Calculated properties

orthorhombic SrZrO3 [Pnma] by rigid-ion Morse (force field) => volume 14.0 Å³ per atom [experiment: volume 13.79 Å³/atom (diffraction)]
MnSe2 [Fd-3m], keeping the MnS2 lattice by PBE => elastic constant C44 25.49 GPa, largest spin moment on one atom 2.612 μB [experiment: unstrained MnSe2 (pyrite, Pa-3): ordered moment 5 μB (for Mn)]
L12 LiAu3 by RPBE => volume 17.5 Å³ per atom [experiment: volume 15.68 Å³/atom (diffraction)]
cubic pyrochlore Ca2Nb2O7 by PBEsol => volume 12.8 Å³ per atom [experiment: volume 12.56 Å³/atom (diffraction)]